ordered Ge1.5Si1.5N4 (Cc), +1% (010) biaxial strain by PET-OMAD-S+D3(BJ) (machine-learned potential) => atomic volume 11.4 A^3/atom
Co3NiCu4 (C2), +0.5% (100) biaxial strain by MACE-MPA-0 (machine-learned potential) => atomic volume 11.5 A^3/atom
ZrV4N5 (Immm), uniaxially strained by +1.2% along [100] by GFN1-xTB (tight binding) => atomic volume 8.6 A^3/atom
Pb6S5Se (C2/m), at 1 GPa by r2SCAN => atomic volume 26.7 A^3/atom
NdLaCrGa6 (F-43m) by PBE => atomic volume 20.2 A^3/atom
Sc2GaAlO6 (Cm) by r2SCAN => atomic volume 11.0 A^3/atom
Sn2HfGeSi2N8 (Pm), +1.6% (001) biaxial strain by PET-OMAD-S (machine-learned potential) => atomic volume 13.9 A^3/atom
NaLiNb2O6 (R3) by PBE => atomic volume 11.8 A^3/atom
K2WBr3I3 (R3m) by PET-OMat-S (machine-learned potential) => atomic volume 38.9 A^3/atom
Zr3CN2 (P-3m1), -1% (0001) biaxial strain by PBEsol => atomic volume 12.0 A^3/atom
B1 LiCl, +2% (001) biaxial strain by r2SCAN+D3(BJ) => atomic volume 16.4 A^3/atom [expt.: unstrained LiCl (Fm-3m): volume 17.00 Å³/atom (diffraction)]
Ba4Zr3MnO12 (P4/mmm) by PBE+U => atomic volume 14.6 A^3/atom
PtSTe (F-43m) by PBE => atomic volume 25.9 A^3/atom
MnP-type NiGe by PBEsol => atomic volume 13.1 A^3/atom [expt.: volume 13.40 Å³/atom (diffraction)]
Al5InAs6 (Cm) by GFN1-xTB (tight binding) => atomic volume 22.3 A^3/atom
Hf2TiO6 (P-3m1) by MACE-MPA-0+D3(BJ) (machine-learned potential) => atomic volume 10.2 A^3/atom
TiPt6Si6 (P6/mmm), at 10 GPa by PBEsol => atomic volume 14.5 A^3/atom
ordered W0.25Mo0.75O2 (Cmmm) by revPBE => atomic volume 11.4 A^3/atom
Si5C3 (P-43m), +1.5% (001) biaxial strain by Tersoff (force field) => atomic volume 12.7 A^3/atom
La3FeAl2O9 (P4/mmm), -3.6% (001) biaxial strain by PET-OMat-S (machine-learned potential) => atomic volume 10.7 A^3/atom
ordered Si0.5Ge0.5 (Imm2) by GFN1-xTB (tight binding) => atomic volume 24.3 A^3/atom
WAl3 (I4/mmm) by SevenNet-0 (machine-learned potential) => atomic volume 15.0 A^3/atom
GaAlO3 (R-3) by LDA => atomic volume 9.0 A^3/atom
PbZrO3 (P4mm), +1.5% (001) biaxial strain by MACE-MPA-0 (machine-learned potential) => atomic volume 15.4 A^3/atom [expt.: unstrained PbZrO3 (Pbam): volume 14.25 Å³/atom (300 K, diffraction)]
W4As3Te2Br3 (Pm) by PBE+D3(BJ) => atomic volume 21.8 A^3/atom
TiAlN2 (P3m1) by MACE-MPA-0 (machine-learned potential) => atomic volume 11.3 A^3/atom
MnMoN2 (P-6m2), at 3 GPa by r2SCAN => atomic volume 10.1 A^3/atom
MgBi2 (Cmcm) by PBEsol => atomic volume 27.4 A^3/atom
Li2GeO3 (Cmc21), -2.4% (001) biaxial strain by rigid-ion Morse (force field) => atomic volume 10.6 A^3/atom [expt.: unstrained Li2GeO3 (Cmc21): volume 10.66 Å³/atom (diffraction)]
tetragonal SrRuO3 (I4/mcm), +1.5% (110) biaxial strain by r2SCAN => atomic volume 12.4 A^3/atom [expt.: unstrained SrRuO3 (Pnma): volume 12.08 Å³/atom (diffraction)]
Re2MoO9 (I4/mmm), ordered, space group I4/mmm, 56% unlike pairs by PBE => atomic volume 13.6 A^3/atom
calcite-type AlBO3 by PBEsol => atomic volume 7.9 A^3/atom [expt.: volume 7.91 Å³/atom (diffraction)]